Calculated properties

Q: What does evGW@r2SCAN give for AlN [F-43m] (+3.38% shear strain between [110] and [001])?
A: The computed smallest direct gap is 6.598 eV.
Experimentally, AlN (F-43m) has a smallest direct gap of 5.93 eV (film, spectroscopic ellipsometry).

Q: What does DD-r2SCANH+SOC give for monoclinic MgCdHg2S4 [Pm]?
A: The computed smallest direct gap is 2.083 eV.

Q: What does r2SCAN+D3(BJ)-ATM+SOC give for BaYCuSe3 [Cmcm] (-3% biaxial strain in the (001) plane, other dimensions held)?
A: The computed smallest direct gap is 1.362 eV.

Q: What does DFT (r2SCAN) give for cubic Sr2AuAs [Fm-3m]?
A: The computed smallest direct gap is 1.137 eV.

Q: What does B3LYP give for Mg2CdZnO4 [P4mm] (-4.5% biaxial strain in the (001) plane, other dimensions held)?
A: The computed smallest direct gap is 4.282 eV.

Task: estimate the DD-RSH-CAM result for orthorhombic Be4CdSSe4 [Imm2].
Answer: computed smallest direct gap 4.202 eV

Task: estimate the RS-DDH result for monoclinic lanthanum ditelluride (LaTe2) [C2/m] (-0.75% uniaxial strain along [100]).
Answer: computed smallest direct gap 1.314 eV

Task: estimate the HSE06+D3(BJ) result for rhombohedral ScAs3Te6 [R3m].
Answer: computed smallest direct gap 0.665 eV, hole mass (harmonic mean over directions) 0.235 m_e, shear modulus (Hill average) 34.64 GPa, Young's modulus (Hill average) 84.62 GPa, elastic constant C11 106.3 GPa and elastic constant C12 25.22 GPa